orthorhombic Au<sub>2</sub>Br<sub>5</sub>ClCs<sub>2</sub> (Fmm2, no. 42), +3% biaxial strain in (001), no Poisson relaxation
functional: PBE
mean distance to the closest neighbouring atom: 2.762 Å
minimum distance from Cs to its nearest neighbors: 4.045 Å
longest Cs–neighbour distance in the first coordination sphere: 4.187 Å

orthorhombic GeN<sub>4</sub>SiSn<sub>2</sub> (Pmc2<sub>1</sub>, no. 26)
functional: PBE
remark: doubtful: it includes the strain energy of another functional's geometry
formation energy per atom: -0.11 eV/atom

tetragonal intermetallic BaZrAu<sub>4</sub>Al<sub>4</sub> (P4mm, no. 99)
functional: MACE-MPA-0 (machine-learned potential)
remark: without LO-TO splitting
ω<sub>max</sub>(Γ): 371 1/cm

cubic arsenic monosulfide (AsS) (Fm-3m, no. 225)
functional: LDA
density of states within about 0.2 eV of the Fermi energy: 0.580 states/eV per atom

monoclinic ordered SrI<sub>0.25</sub>Br<sub>1.75</sub> (Cm, no. 8)
functional: PBE0
theoretical minimum direct band gap: 5.835 eV

SSe<sub>5</sub>Sn<sub>3</sub>, 2D form
functional: LDA
theoretical band gap: 0.81 eV

AlGa3N4 (P-6m2)
functional: PBE+D3(BJ)
V/N: 15.3 Å^3/atom

ZrSSe, sheet, +3% biaxial strain in its plane
functional: WC
m<sub>e</sub>*: 0.51 m0

TaNbSb2 (Pc)
functional: SCAN
remark: doubtful: it includes the strain energy of another functional's geometry
formation energy per atom: -0.09 eV/atom

orthorhombic As<sub>6</sub>B<sub>5</sub>In (Amm2, no. 38), pressure: 6 GPa
functional: rev-vdW-DF2
unit cell dimension a: 6.405 Å
lattice parameter b: 3.438 Å
length of lattice vector c: 18.70 Å
mass per unit volume: 4.988 g/cm^3
mean distance to the closest neighbouring atom: 1.983 Å
minimum distance from As to its nearest neighbors: 1.850 Å

monoclinic ordered W<sub>0.5</sub>Mo<sub>0.5</sub>O<sub>3</sub> (P2<sub>1</sub>, no. 4), +2% [100] uniaxial strain
functional: PBEsol
longest O–neighbour distance in the first coordination sphere: 2.016 Å
mean strain normal to the load axis: -0.702 %

α-lithium nitride, under biaxial strain of +1.5% in the (10-10) plane
functional: PET-MAD-S 1.6 (machine-learned potential)
V/N: 11.2 Å^3/atom
experiment: unstrained Li3N (P6/mmm): volume 11.36 Å³/atom (diffraction)